Calculated properties

With PBEsol+SOC, we obtain for La6IrO12 (space group R-3) (+3% equibiaxial strain in (0001)) a maximum atom-resolved spin moment of 1.309 μB and a maximum absolute site-resolved orbital moment m_orb of 0.115 μB. Calculations on Sr2CoSbO6 (space group I4/m) (on the lattice of Sr2CoBiO6) with r2SCAN meta-GGA yield a maximum atom-resolved spin moment of 3.040 μB. Calculations on cobalt metastannate (space group R-3) (under uniaxial strain of -1% in the [0001] direction) with HSE06 hybrid DFT yield a maximum atom-resolved spin moment of 2.735 μB, a strain energy Es of 0.756 meV per atom and a tension-positive uniaxial stress of -1.873 GPa. Calculations on Pb2V3O8 (space group C2/m) (on the lattice of Pb2Ti3O8) with r2SCAN meta-GGA yield a maximum atom-resolved spin moment of 1.067 μB. With PBEsol+U, we obtain for defect chalcopyrite manganese gallium selenide (90-degree spiral spin configuration) a maximum atom-resolved spin moment of 4.346 μB and a ΔE vs. the calculation with initially parallel spins of -1.636 meV per Mn atom. Experimentally, MnGa2Se4 (I-4) has an ordered moment of 4.8 μB (for Mn, neutron powder diffraction at 4.2 and 3 K). Calculations on AcMnTeO6 (space group P-31c) with HSE03 yield a maximum atom-resolved spin moment of 3.764 μB. Calculations on BaEuCu2Se2F2 (space group P4mm) (+1% equibiaxial strain in (001)) with HSE06 hybrid DFT yield a maximum atom-resolved spin moment of 6.718 μB. Calculations on cesium tetrafluoromanganate(II) (space group I4/mmm) with DFT-LDA yield a maximum atom-resolved spin moment of 4.809 μB. Calculations on CoPt2Pd (space group P4/mmm) (spin-parallel state) with DFT (PBEsol) yield a maximum atom-resolved spin moment of 1.958 μB, an average DOS within approximately ±0.4 eV of the Fermi level of 1.187 states/eV per atom and a spin polarisation near the Fermi level of -22.43 %. With r2SCAN meta-GGA, we obtain for Cu2FeAlO4 (space group P-3m1) ((10-10) in-plane biaxial strain of +3%, no out-of-plane cell relaxation) a maximum atom-resolved spin moment of 4.080 μB. With r2SCAN meta-GGA, we obtain for HfRuFeGe (space group F-43m) (cell parameters taken from TiRuFeGe) a maximum atom-resolved spin moment of 0.000 μB and a median optical transition energy of 2.793 eV. With HSE06 hybrid DFT, we obtain for Ba2VO3 (space group C2/m) a maximum atom-resolved spin moment of 2.485 μB. Calculations on BaVAs2O8 (space group C2/m) (+1% biaxial strain in the (001) plane) with r2SCAN meta-GGA yield a maximum atom-resolved spin moment of 0.992 μB, a strain energy Es of 1.120 meV per atom and an average in-plane stress (σxx + σyy)/2 (tensile > 0) of 1.533 GPa. Calculations on SmBi2O4Cl (space group P4/mmm) with LDA+U+SOC yield a maximum atom-resolved spin moment of 4.882 μB and a maximum absolute site-resolved orbital moment m_orb of 1.821 μB. With r2SCAN meta-GGA, we obtain for CoCr2TiSe6 (space group R3) a maximum atom-resolved spin moment of 3.050 μB. With HSE06 hybrid DFT, we obtain for IrF4 (space group Fdd2) (+0.5% biaxial strain in the (100) plane) a maximum atom-resolved spin moment of 0.737 μB.